DFT results

r2SCAN+D3(BJ) run on SbOBr3 [C2/m, monoclinic] finished: lowest ω_opt(Γ) (< 0 if imaginary) = -49.05 cm⁻¹
PBEsol run on NaBiTiSnO6 [R3, rhombohedral] finished: electron effective mass m* = 0.74 m_e
PBE run on AlLuO3 [P-3m1, trigonal] finished: mh* (harmonic average over directions) = 0.980 m_e
PBE run on Gd2CuO4 [I4/mmm], -1.5% biaxial strain in the (001) plane finished: lattice parameter a = 3.854 angstrom, lattice constant c = 12.06 angstrom, crystallographic density Dx = 8.195 g/cm³, mean distance to the closest neighbouring atom = 2.124 angstrom, minimum first-shell distance around Cu = 1.927 angstrom, distance from copper to the furthest atom in its first coordination sphere = 1.927 angstrom; vs experiment: unstrained Gd2CuO4 (I4/mmm): a = 3.892, c = 11.878 Å (295 K, X-ray diffraction)